formula & space group & measured & method & remark & result \\
\hline
CaGaAlTe$_{4}$ (calcium gallium aluminum telluride) & P4/nbm & - & HSE06 & - & computed lowest direct band-gap energy E$_{dir}$ 1.534 eV \\
PbSnTe$_{2}$ (lead tin telluride) & R3m & Pb0.5Sn0.5Te (alloy, cubic rocksalt, Fm-3m): highest zone-centre phonon = 41.13 cm⁻¹ (300 K, inelastic neutron scattering) & PBEsol & without LO-TO splitting & ω$_{max}$(Γ) 128 1/cm \\